| Compound | Space group | Case | Method | Remark | Result | experiment |
|---|---|---|---|---|---|---|
| α-BaZn2P2 | - | gap: HSE06, wavelength: 589, thickness: 500 | r2SCAN with independent particles and HSE06's gap | - | spread of the onset of absorption between polarisations 0.17 eV; absorption coefficient at 589 nm 3.72 per μm; limiting solar efficiency of a film 500 nm thick 13.9 %; electronic permittivity by independent particles 10.49 | - |
| YWB4 | #55 | - | a learned potential, on slabs that it relaxed and DFT didn't | - | mean surface energy of the equilibrium shape, from slabs that a learned potential relaxed and DFT didn't 2.92 J/m²; share of the equilibrium shape on its main form of face, from slabs that a learned potential relaxed and DFT didn't 33 %; flatness of the equilibrium shape, from slabs that a learned potential relaxed and DFT didn't 1.03; elongation of the equilibrium shape, from slabs that a learned potential relaxed and DFT didn't 1.036; sphericity of the equilibrium shape, from slabs that a learned potential relaxed and DFT didn't 0.95 | - |
| KLuMgSe3 | Cmcm | - | r2SCAN+U ΔSCF, scaled to measurement | - | estimated energy of Ce³⁺'s lowest 4f-5d absorption 2.60 eV | - |
| MnAl3 | #63 | - | r²SCAN | - | surface energy of the lowest termination of the easiest face 1.31 J/m²; work function of the lowest termination of the easiest face 4.07 eV | - |
| In2AsTe3 | #71 | - | r2SCAN+rVV10 | - | volume 28.3 Å³ per atom | - |
| alpha-Ta3Ge | - | beryllium interstitial defect (Be_{i}) | r²SCAN | - | volume that one added Be atom takes up 8.6 Å³; change of the cell's net moment with one Be atom added 0.00 μB | - |
| RbFe2P2 | I4/mmm | interstitial Zn | r²SCAN | may include the filling of a band | binding energy of one added Zn atom -1.84 eV; voltage for one added Zn atom -0.92 V | - |
| BaBiO2(NO3) | #8 | - | r²SCAN | - | volume 16.6 Å³ per atom | - |
| La16Bi16O47S | P1 | - | B3LYP | - | formation energy -2.41 eV per atom | - |
| Ca23PdHf4O32 | #65 | - | r²SCAN | - | shear modulus 73 GPa; Young's modulus 179 GPa | - |
| (151) Nb10C7 surface | #12 | - | r²SCAN | - | surface energy 2.07 J/m² | - |
| BaGa2GeS6 | P1 | neutral S vacancy, S-rich | r²SCAN | - | formation energy 1.69 eV | - |
| Cu16Si8PoSe16S7 | #6 | - | r2SCANh | - | net magnetic moment 0.00 μB per atom | - |
| Bi2(SeO3)2(SeO4) | #15 | - | HSE | - | computed least direct gap 5.20 eV; density 5.78 g/cm³; energy above competing phases -22 meV/atom | - |
| Sr2Cr3As2O2 | #139 | - | r²SCAN | - | shear modulus 55 GPa; Young's modulus 133 GPa | - |
| HgGa4As4S | R3m | - | r2SCAN+rVV10 | - | volume 23.0 Å³ per atom | - |
| Li3Nb6O11 | #164 | - | r²SCAN | - | bulk modulus 124 GPa | - |
| K3V3O8 | P-3m1 | - | r2SCAN+rVV10 | - | bulk modulus 65 GPa | - |
| ordered Ga0.5Al1.5O3 | #2 | - | r²SCAN | - | formation energy -2.99 eV per atom | - |
| (110) Sc4Pd3Cu surface | #123 | - | r²SCAN | - | surface energy 1.32 J/m² | - |
| MgHg2Cd2Se5 | #119 | beryllium interstitial defect (Be_{i}) | the study of a defect (r2SCAN+rVV10, against HSE06's band edges) | - | defect's formation energy in mid-gap, under the growth that favours it 0.98 eV; interstitial's formation energy in mid-gap, from its element -0.40 eV | - |
| Ni2Te | #63 | - | r2SCAN+rVV10 | the magnetic order is undecided | largest atomic moment 0.53 μB; magnetisation 0.00 T; size of the spin polarisation at Fermi level 0.00 %; lead of parallel spins over the best other order -1 meV per magnetic atom | - |
| Sr3Al2N4 | #52 | - | r²SCAN | - | formation energy -1.21 eV per atom | - |
| A15 Nb3Sn | Pm-3n | (100) surface | r²SCAN | on (100), next to Nb | barrier to splitting adsorbed CH4 in r2SCAN 0.27 eV; barrier to splitting gaseous CH4 in r2SCAN 0.036 eV; energy of CH4's fragments side by side in r2SCAN -1.61 eV; transition-state energy for splitting CH4 in r2SCAN 0.04 eV | - |
| 3R-copper indium oxide | - | - | HSE | - | formation energy -1.22 eV per atom | - |
| fergusonite dysprosium niobate | - | - | HSE | 4f levels left out | computed band gap 5.24 eV | band gap = 4.93 eV (monoclinic fergusonite, powder, UV-vis diffuse reflectance) |
| calcium magnesium nitride (CaMg2N2) | #164 | neutral vacancy on the calcium sublattice (V_{Ca}), under calcium-rich conditions | r²SCAN | - | formation energy 5.40 eV | - |
| Ba2YInTe5 | Cmc21 | - | r2SCAN+rVV10 | no self-trapped carrier was found | hole self-trapping energy 0.00 eV | - |
| (010) monoclinic Co4Al13 surface | #12 | spin-unpolarized | r²SCAN | - | surface energy 1.39 J/m² | - |
| HfNb5C4 | #12 | compare: mixture | LDA | - | computed band gap in LDA 0.00 eV | - |
| W24Mo7Sn | #225 | - | r²SCAN | - | bulk modulus 303 GPa | - |
| Fe2Al | #164 | - | r²SCAN | - | energy of the cheapest swap of two unlike atoms 0.67 eV | - |